First-principles data

Formula; Symmetry; Case; Theory; Remark; Result; measured
ScAsO₄; No. 82; -; HSE03; -; calculated band gap 6.1 eV; -
ScGaO₃; No. 155; -; r2SCAN; -; mean electron effective mass 0.48 m_e; -
TiO₂; No. 180; -; SevenNet-l3i5 (machine-learned potential); -; volume 20 Å³/atom; TiO2 (P42/mnm): volume 10.41 Å³/atom (diffraction)
rocksalt CsCl; -; at 6 GPa; LDA; -; volume 32 Å³/atom; CsCl (Fm-3m) at ambient pressure: volume 43.24 Å³/atom (diffraction)
Li2BiAsO6; P4/m; -; PBEsol; doubtful; density of states within about 0.2 eV of the Fermi level 0.116 states/eV per atom; -
SnGeSi₆; No. 8; biaxially strained by +1.6% in the (010) plane; PBE; -; "lattice constant a 13.47 Å; lattice constant b 3.968 Å; lattice constant c 7.035 Å; density 3.228 g/cm³; mean distance to the nearest neighbour 2.425 Å; shortest distance from Ge to its first shell of neighbours 2.416 Å"; -
rhombohedral BaTiO3; R3m; -; PBEsol; -; calculated band gap 2.2 eV; BaTiO3 (tetragonal, P4mm): band gap 3.3 eV
beta-BaZn2As2; I4/mmm; -; PBEsol; -; density of states at the Fermi level 0.041 states/eV per atom; -
WMoN₂; No. 194; uniaxial strain ε = +1% along [11̄00]; LDA; -; volume 10 Å³/atom; -
Pb3C2Ge; P3m1; +4.5% uniaxial strain along [0001], other dimensions held; PBE; -; calculated band gap 0.0 eV; -
Ga₄Te₃Se; No. 156; -; r2SCAN+D3(BJ); -; calculated band gap 0.5 eV; -
Hf₃Si₃N₈; No. 146; shear strain of +2.25% between the [0001] and [11̄00] directions; revPBE; -; hole mass (harmonic mean over directions) 1.543 m_e; -
In2SeS; P-6m2; -; PBE+D3(BJ); -; "elastic constant C13 13.58 GPa; elastic constant C33 39.83 GPa; elastic constant C44 9.47 GPa; Poisson's ratio (Hill average) 0.277"; -
AgInOS; No. 156; at 1 GPa; PBEsol; -; "density of states within about 0.2 eV of the Fermi level 0.398 states/eV per atom; mean Fermi velocity 2.949 10⁵ m/s"; -
AlB2N3; P-3m1; -; r2SCAN+D3(BJ); -; volume 11 Å³/atom; -
Ti₂V₂Si₃Ge; No. 6; uniaxial strain ε = +2.4% along [100]; r2SCAN; -; volume 14 Å³/atom; -